DFT results

PBE predicts that the (11-20) surface of WC-type MoN (space group P-6m2) (8.5 Å film) has a total DOS at the Fermi energy of 0.669 states/eV per atom. AM05 gives the ordered W$_{0.8}$Mo$_{0.2}$ (0001) surface (space group R$\bar{3}$m) (film thickness 4.5 Å) a density of states within about 0.2 eV of the Fermi energy of 0.701 states/eV per atom. rev-vdW-DF2 gives a sheet of GaTe (space group R3m) (thickness 1 layer) an average nearest-neighbor distance of 2.570 Å, a height difference Δz between the highest and lowest atoms of 5.015 Å and a lattice parameter a of 4.096 Å. LDA (VWN) predicts that a sheet of CdCl2-type CoCl$_2$ (space group R$\bar{3}$m) (layer count 4) has a net spin moment of 1.00 Bohr magnetons per atom. PET-OMat-S (machine-learned potential) gives the CrMnTe$_2$ (11$\bar{2}$0) surface (space group P$\bar{3}$m1) (film thickness 8.4 Å) a surface energy per unit area of 0.44 J/m2. LDA gives a sheet of SnO (space group Pmn2$_1$) (thickness 1 layer) an electron affinity (EA) of 3.15 eV. Experimentally, SnO (P4/nmm) has an electron affinity of 3.8 eV (printed film about 4 nm thick, UPS). PBEsol+D3 predicts that a neutral Si-site vacancy in ordered Sn$_{0.5}$Si$_{0.5}$O$_2$ (space group P$\bar{4}$2$_1$m) (supercell of 24 atoms) has a M$_{tot}$ per cell of 3.969 μ_B and a largest atomic spin magnetic moment of 0.575 μ_B. PBEsol gives NiSi (space group Pmmn) a density of states within about 0.4 eV of the Fermi energy of 0.281 states/eV per atom. revPBE predicts that a Pt-on-Au substitution in LaAuAl$_3$ (space group I4mm) (1/5 substitution) has a density of states within about 0.4 eV of the Fermi energy of 0.320 states/eV per atom. PBE predicts that the GeSc$_2$Se$_2$Te$_2$ (1 0 0) surface (space group Imm2) (film thickness 8.4 Å) has an electron affinity (EA) of 4.12 eV. SevenNet-l3i5 (machine-learned potential) predicts that a F-on-O substitution (site 2 of 2) in SiO$_2$ (space group P6$_3$22) (1/24 substitution) has an energy of substitution of 1.90 eV. r²SCAN+rVV10 predicts that a sheet of BN (space group P-6m2) (3 layers) has a calculated bandgap energy of 4.97 eV. In the lab, BN (P-6m2) shows an optical gap of 5.83 eV (film, 1 layer, UV-vis absorption).